Simulation summary

rhombohedral Ru<sub>4</sub>Pb<sub>3</sub>Si in R3; PBE; theoretical E<sub>gap</sub>: 0.00 eV
monoclinic CdZn<sub>3</sub>O<sub>4</sub> in Cm, cell parameters taken from MgZn<sub>3</sub>O<sub>4</sub>; LDA; theoretical E<sub>gap</sub>: 0.33 eV; vs experiment: CdZn3O4 (alloy, P63mc): band gap = 2.46 eV (film, near-band-edge luminescence)
KBaZrNbO6 in F-43m; HSE06; theoretical E<sub>gap</sub>: 3.68 eV
rhombohedral Bi<sub>4</sub>S<sub>3</sub>Te<sub>3</sub> in R3m, (0001) in-plane biaxial strain of +1%; PBE+D3; theoretical E<sub>gap</sub>: 0.27 eV; vs experiment: unstrained Bi2Te1.5S1.5 (alloy, R-3m): band gap = 0.2 eV (ARPES at 10-80 K)
hexagonal Li<sub>8</sub>GeO<sub>6</sub> in P6<sub>3</sub>cm; HSE06@PBE; theoretical E<sub>gap</sub>: 5.42 eV
monoclinic CsH<sub>2</sub>SbO<sub>4</sub> in P2<sub>1</sub>; HSE06@PBE; theoretical E<sub>gap</sub>: 4.49 eV
trigonal BiSb<sub>5</sub>Te<sub>6</sub> in P3m1; PBEsol0 (remark: doubtful: the step to a band edge, which was taken from another method's bands, may not hold here); theoretical E<sub>gap</sub>: 0.64 eV
rhombohedral Rb<sub>2</sub>Cs<sub>2</sub>PBr in R-3m; HSE03 (remark: doubtful: the step to a band edge, which was taken from another method's bands, may not hold here); theoretical E<sub>gap</sub>: 0.31 eV
trigonal WMoSeTe<sub>2</sub>S in P3m1, (0001) in-plane biaxial strain of +1%; HSE06; theoretical E<sub>gap</sub>: 0.79 eV
KMgYN2 in P-4m2, at 2 GPa; HSE06@PBE; theoretical E<sub>gap</sub>: 2.21 eV
w-AlN; HSE06; theoretical E<sub>gap</sub>: 5.35 eV; vs experiment: band gap = 6.2 eV (2H, 300 K)
trigonal GeSiO<sub>4</sub> in P-3m1; HSE06@PBE; theoretical E<sub>gap</sub>: 5.57 eV
orthorhombic SbB<sub>7</sub>N<sub>8</sub> in Amm2; PBE; theoretical E<sub>gap</sub>: 0.00 eV
rhombohedral LuSeF in R-3m; HSE06@PBE; theoretical E<sub>gap</sub>: 2.57 eV
rock-salt NaCl in Fm-3m, cell parameters taken from AgCl; PBEsol; theoretical E<sub>gap</sub>: 5.35 eV; vs experiment: unstrained NaCl (Fm-3m): band gap = 8.5 eV
monoclinic Sn<sub>2</sub>GeSiO<sub>8</sub> in C2/m; mBJ; theoretical E<sub>gap</sub>: 3.36 eV
14H-SiC, (10-10) in-plane biaxial strain of +1%; r²SCAN; theoretical E<sub>gap</sub>: 2.04 eV; vs experiment: unstrained SiC (4H, P63mc): band gap = 3.28 eV (300 K)
3R-TaS2 in R3m; optB88-vdW; theoretical E<sub>gap</sub>: 0.00 eV
rhombohedral InBAsSb in R3m; r²SCAN; theoretical E<sub>gap</sub>: 0.26 eV
cubic perovskite BaTiO<sub>3</sub>, [001]–[110] shear strain: +2.25%; vdW-DF-cx; theoretical E<sub>gap</sub>: 1.71 eV; vs experiment: unstrained BaTiO3 (Pm-3m): band gap = 3.41 eV (thermal gap from high-temperature equilibrium conductivity (above 600 C), conductivity minimum vs PO2)
ZnTe in P3m1; PBE0@PBE; theoretical E<sub>gap</sub>: 2.78 eV; vs experiment: ZnTe (cubic, F-43m): band gap = 2.26 eV (300 K)
HfTiO4 in P-4m2; revPBE; theoretical E<sub>gap</sub>: 2.34 eV; vs experiment: HfTiO4 (orthorhombic, Pbcn): optical gap = 3.42 eV (film, annealed, indirect allowed transition, XPS Hf:Ti 0.38:0.62, optical absorption)
tetragonal Pb<sub>2</sub>ZrHfO<sub>6</sub> in P4/mmm; revPBE; theoretical E<sub>gap</sub>: 2.38 eV
trigonal PbAs<sub>2</sub>CSe<sub>5</sub> in P3m1; LDA (remark: doubtful: the gap is so narrow that the bands may be crossed or inverted); theoretical E<sub>gap</sub>: 0.08 eV